{"compound": "LiCN₄H₂O", "space_group": "No. 2", "system": "two-dimensional (2D) nanosheet, 2 layers", "method": "HSE12", "calculated minimum direct energy gap [eV]": 5.995}
{"compound": "beta-CdO₄U(010) surface", "system": "14.1 Å film", "method": "DFT-HSE06", "calculated minimum direct energy gap [eV]": 3.843}
{"compound": "InN₃Sc₂", "space_group": "No. 129", "method": "DFT-HSE06", "calculated minimum direct energy gap [eV]": 1.280}
{"compound": "Cs₂HPbSb", "space_group": "No. 11", "method": "DFT-HSE06", "calculated minimum direct energy gap [eV]": 0.719}
{"compound": "InGaTe2", "space_group": "P3m1", "system": "sheet, 2 layers", "method": "r²SCAN+rVV10", "calculated minimum direct energy gap [eV]": 1.299}
{"compound": "HfO₆ScTa(100) surface", "space_group": "No. 102", "system": "9.6 Å film", "method": "HSEsol", "calculated minimum direct energy gap [eV]": 5.262}
{"compound": "PbHfO3", "space_group": "C2/m", "system": "(110) surface, 7.5 Å film", "method": "rev-vdW-DF2", "calculated minimum direct energy gap [eV]": 3.092, "measured": "bulk PbHfO3 (perovskite, Pbam): band gap = 3.4 eV (optical measurement)"}
{"compound": "SrMg2P2", "space_group": "P-3m1", "system": "(11-20) surface, 12.8 Å film", "method": "HSE12s", "calculated minimum direct energy gap [eV]": 2.292}